Computed values

[HSE06] LaAg(CO3)2 (C2/c): calculated smallest direct band-gap energy Eg,dir = 4.98 eV, calculated fundamental gap including spin–orbit effects = 4.91 eV, ρ = 4.30 g cm⁻³, energy above the convex hull of competing phases = 23 meV per atom
[HSE06] ErCuW2O8 (P-1) (remark: 4f levels left out): calculated smallest direct band-gap energy Eg,dir = 2.72 eV, calculated fundamental gap including spin–orbit effects = 2.50 eV
[HSE06] HgCdSbCl (#51): calculated smallest direct band-gap energy Eg,dir = 1.80 eV, calculated fundamental gap including spin–orbit effects = 1.54 eV
[HSE06] wurtzite CdTe: calculated smallest direct band-gap energy Eg,dir = 1.61 eV; vs experiment: CdTe (P63mc): band gap 1.47 eV (film, UV-Vis absorption)
[HSE06] ordered GaSe0.5S0.5 (#62): calculated smallest direct band-gap energy Eg,dir = 2.12 eV
[HSE06] Li7TaO6 (#146): calculated smallest direct band-gap energy Eg,dir = 6.35 eV
[HSE06] AgMgF3 (#167): calculated smallest direct band-gap energy Eg,dir = 4.70 eV
[HSE06] LiScW2O8 (#15): calculated smallest direct band-gap energy Eg,dir = 4.94 eV, calculated fundamental gap including spin–orbit effects = 4.88 eV
[HSE06] Mg3ZnSe4 (P-43m): calculated smallest direct band-gap energy Eg,dir = 3.17 eV, ρ = 3.69 g cm⁻³, energy above the convex hull of competing phases = 14 meV per atom
[r2SCAN+U] VO(AsO4) (#85): calculated smallest direct band-gap energy Eg,dir = 2.62 eV
[HSE06+D3] Na2PtSe2 (Cmc21): calculated smallest direct band-gap energy Eg,dir = 2.47 eV, calculated fundamental gap including spin–orbit effects = 1.84 eV, ρ = 6.38 g cm⁻³, energy above the convex hull of competing phases = -47 meV per atom
[HSE06] Dy3NTe3 (#14) (remark: 4f levels left out): calculated smallest direct band-gap energy Eg,dir = 1.78 eV
[HSE06] double perovskite Sr2NdBiO6 (remark: 4f levels left out): calculated smallest direct band-gap energy Eg,dir = 3.87 eV, calculated fundamental gap including spin–orbit effects = 3.56 eV
[HSE06] Pt2Sc2O7 (#227): calculated smallest direct band-gap energy Eg,dir = 4.11 eV, calculated fundamental gap including spin–orbit effects = 3.53 eV, ρ = 8.29 g cm⁻³, energy above the convex hull of competing phases = -59 meV per atom
[HSE06] Gd4Ga2O9 (#14): calculated smallest direct band-gap energy Eg,dir = 5.23 eV, calculated fundamental gap including spin–orbit effects = 5.21 eV
[HSE06] Al2Te2Se (#44): calculated smallest direct band-gap energy Eg,dir = 2.79 eV, calculated fundamental gap including spin–orbit effects = 2.70 eV
[HSE06] Pm2Se3 (#62) (remark: 4f levels left out): calculated smallest direct band-gap energy Eg,dir = 0.92 eV, calculated fundamental gap including spin–orbit effects = 0.85 eV
[HSE06] BaGd2NiO5 (Immm): calculated smallest direct band-gap energy Eg,dir = 3.79 eV
[HSEsol] Bi12In20PoSe47 (#1): calculated smallest direct band-gap energy Eg,dir = 1.70 eV, ρ = 6.31 g cm⁻³, energy above the convex hull of competing phases = 90 meV per atom
[HSE06] double perovskite Sr2YRuO6: calculated smallest direct band-gap energy Eg,dir = 2.56 eV
[HSE06] ordered Ga0.5Al0.5PS4 (#16): calculated smallest direct band-gap energy Eg,dir = 3.82 eV, calculated fundamental gap including spin–orbit effects = 3.71 eV
[HSE06] CdTiO3 (#33): calculated smallest direct band-gap energy Eg,dir = 3.93 eV; vs experiment: CdTiO3 (Pnma): band gap 2.8 eV (powder, diffuse reflectance)
[PBE0] TlCdHfF7 (#63): calculated smallest direct band-gap energy Eg,dir = 7.15 eV, ρ = 6.36 g cm⁻³
[HSE06] CaMg2Sc2O6 (Cmcm): calculated smallest direct band-gap energy Eg,dir = 5.56 eV
[r2SCANh] rock-salt MgS (#225): calculated smallest direct band-gap energy Eg,dir = 5.24 eV, ρ = 2.67 g cm⁻³, energy above the convex hull of competing phases = -853 meV per atom; vs experiment: density 2.68 g/cm³ (cubic, theoretical density)
[HSE06] Ni2GeO4 (Fd-3m): calculated smallest direct band-gap energy Eg,dir = 3.88 eV, calculated fundamental gap including spin–orbit effects = 3.87 eV
[HSE06] ordered AgIn0.5Ga0.5TeSe (#5): calculated smallest direct band-gap energy Eg,dir = 1.14 eV
[HSE06] Bi4SnTe7 (#164): calculated smallest direct band-gap energy Eg,dir = 0.81 eV, calculated fundamental gap including spin–orbit effects = 0.00 eV
[HSE06] Hg2CdSe2S (#156): calculated smallest direct band-gap energy Eg,dir = 0.35 eV, calculated fundamental gap including spin–orbit effects = 0.23 eV
[HSE06] CdSb4Te7 (#164): calculated smallest direct band-gap energy Eg,dir = 0.32 eV, calculated fundamental gap including spin–orbit effects = 0.08 eV
[HSE06] CuGe12Si16P3 (P1): calculated smallest direct band-gap energy Eg,dir = 0.80 eV, calculated fundamental gap including spin–orbit effects = 0.57 eV
[HSE06] Cs2SrTa2O7 (I4/mmm): calculated smallest direct band-gap energy Eg,dir = 4.18 eV